Computed values

* InNiAg(100) surface (#107), 9.4 Å slab: GGA-PBEsol N(E) within ~0.2 eV of EF 0.561 states/eV per atom
* Ga4Te2SeS (#156), neutral native gallium interstitial, supercell size: 32 atoms, reference: pure elements: PBE+D3(BJ) (remark: doubtful) formation enthalpy 1.21 eV
* Al3P2As (Imm2), (010) surface, 5.9 Å film: WC E_vac − E_VBM 5.35 eV
* AlN: MACE-MPA-0 (machine-learned potential) volume 10.7 A^3/atom; vs observed: volume = 10.43 Å³/atom (diffraction)
* Cu2AgNi (#99): GGA-PBEsol N(E) within ~0.2 eV of EF 0.531 states/eV per atom, Fermi-surface average of vF 5.072 10⁵ m/s, shear modulus (VRH average) 45.79 GPa, VRH Young's modulus 125.5 GPa, elastic tensor component C11 222.8 GPa, elastic tensor component C12 108.3 GPa
* BiSb, (11-20) surface slab, thickness ~9 Å, Pb replacing the outermost Sb atoms: GGA-PBEsol work function φ 3.76 eV
* Sc12Ga4CN15 (R3m): HSE theoretical energy gap between occupied and unoccupied states 0.562 eV, maximum atom-resolved spin moment 0.409 Bohr magnetons
* Hg2STe (#156): GGA-PBEsol volume 29.9 A^3/atom